Ga4AlAs5 (gallium aluminum arsenide) (space group I-4), ε_biax = +0.5% in the (001) plane | r2SCAN | volume per atom: 22.9 Å^3/atom
C6H4F8N2O6 (space group P-1), -0.8% biaxial strain in the (100) plane | r²SCAN+D3(BJ) | volume per atom: 10.4 Å^3/atom; vs measured: unstrained C6H4F8N2O6 (P-1): volume 11.69 Å³/atom (293 K, diffraction)
Na2LaYS4 (space group I-4m2) | r2SCAN | volume per atom: 23.8 Å^3/atom
LiCa2AgCl6 (lithium calcium silver chloride) (space group R3), at 1.5 GPa | N12 | computed band gap: 4.18 eV
PdNi6 (space group R-3m) | MACE-MPA-0 (machine-learned potential) | C44: 79.95 GPa | isotropic Poisson ratio (VRH): 0.311 | vL (polycrystal): 5.918 km/s | polycrystalline shear wave velocity: 3.101 km/s | θD from elastic constants: 454.9 K
Cd2Hg2STe3 (space group P3m1) | rMS-RPBEl | volume per atom: 33.5 Å^3/atom
intermetallic CdSc2Zr (space group P4/mmm), ε_biax = +2.25% in the (001) plane | PBEsol (remark: doubtful) | E_strained − E_unstrained: 4.536 meV atom⁻¹
BaCaMn4As4 (barium calcium manganese arsenide) (space group Pm), ε_biax = -1% in the (001) plane | HSE06 | mean density of states in a window of roughly ±0.2 eV centred on EF: 0.234 states/eV per atom | DOS spin polarization near EF: 21.27 % | max. atomic spin moment ms: 4.089 Bohr magnetons
Ti2Ru8Zn3InGa2 (space group I4/mmm) | r2SCAN | R at 589 nm: 42.70 % | index of refraction at 589 nm: 3.260 | extinction coefficient κ (λ = 589 nm): 2.147 | index of refraction at 193 nm: 1.506 | extinction coefficient κ (λ = 193 nm): 2.057
Tm2O2Se (space group P-3m1) | PBEsol | mean density of states in a window of roughly ±0.2 eV centred on EF: 3.023 states/eV per atom | DOS spin polarization near EF: -94.71 % | max. atomic spin moment ms: 1.723 Bohr magnetons
Nb4MnCrB4 (niobium manganese chromium boride) (space group P4/m) | rev-vdW-DF2 | mean density of states in a window of roughly ±0.2 eV centred on EF: 0.448 states/eV per atom
AgNaIn2Te4 (silver sodium indium telluride) (space group I-4) | AM05 | computed band gap: 0.70 eV
intermetallic BaMgAu2Zn (space group F222), ordered F222 structure | optB88-vdW (remark: doubtful: it includes the strain energy of another functional's geometry) | relative energy vs. I-4m2 ordering: 7.448 meV atom⁻¹
C2H6Zn (space group P2_1/c), at 8 GPa | HSE12s | computed band gap: 4.99 eV
KBaP (potassium barium phosphide) (space group F-43m) | SOGGA | heat of formation: -0.63 eV per atom
intermetallic LuAu2 (space group P6/mmm), +3.6% axial strain in the [0001] direction | r²SCAN+D4 | mean density of states in a window of roughly ±0.2 eV centred on EF: 0.536 states/eV per atom | ⟨vF⟩: 6.366 10⁵ m/s | axial stress under uniaxial loading (tensile positive): 3.284 GPa
Sc2GeO4 (space group Fd-3m) | HSE06 | computed minimum direct band gap: 3.563 eV | reciprocal of the direction-averaged inverse hole effective mass: 1.195 m₀
KMnCl3 (space group Pm-3m) | DD-r²SCANH | max. atomic spin moment ms: 4.585 Bohr magnetons; vs measured: KMnCl3 (α, Pnma): ordered moment 4.6 μB (for Mn)
n-butane (C4H10), at 1 GPa | r²SCAN+D3(BJ) (remark: doubtful) | electron band mass: 1.75 m₀
PbCu3O4 (lead copper oxide) (space group Pc) | PBEsol (remark: doubtful) | heat of formation: -0.56 eV per atom
Ti2SiGe3 (space group C2) | r2SCAN | heat of formation: -0.41 eV per atom
Sr2SiCN4 (space group C2/m), (001) plane strained biaxially by -2.4%, remaining dimensions unchanged | r2SCAN | electron band mass: 0.57 m₀
LiScSn2O6 (lithium scandium tin oxide) (space group R3) | N12-SX | computed minimum direct band gap: 4.611 eV
NiAs-type ScTe (space group P63/mmc), -2.4% uniaxial strain along [11-20], other dimensions held | PBEsol (remark: doubtful) | ⟨vF⟩: 3.204 10⁵ m/s
Sr3MoS6 (strontium molybdenum sulfide) (space group C2/m) | SevenNet-0 (machine-learned potential) (remark: doubtful: it relaxed to a cell whose proportions differ from the given one's by over 8%) | volume per atom: 25.5 Å^3/atom
Pb3HgS4 (lead mercury sulfide) (space group P-43m) | PET-OMAD-S (machine-learned potential) (remark: without LO-TO splitting) | top zone-centre optical mode: 258 cm^-1
intermetallic PtPd3Fe4 (space group I4/mmm), ferromagnetically ordered | LDA | net magnetization: 1.58 μB per atom
Be3Zn3Se4Te2 (space group P3m1) | PET-OMAD-S (machine-learned potential) (remark: without LO-TO splitting) | top zone-centre optical mode: 519 cm^-1
intermetallic MnFe (space group Pm-3m) | PBEsol | net magnetization: 1.52 μB per atom
Ca4RuO6 (calcium ruthenium oxide) (space group R-3c), -1.6% axial strain in the [0001] direction | r2SCAN | volume per atom: 12.7 Å^3/atom
ZnSnSb2 (space group I-42d), -1.5% uniaxial strain along [100] | vdW-DF-C09 | volume per atom: 31.9 Å^3/atom
GaAlN2 (gallium aluminum nitride) (space group P3m1), P3m1 chemical order, 25% hetero-pairs | PBEsol | volume per atom: 10.9 Å^3/atom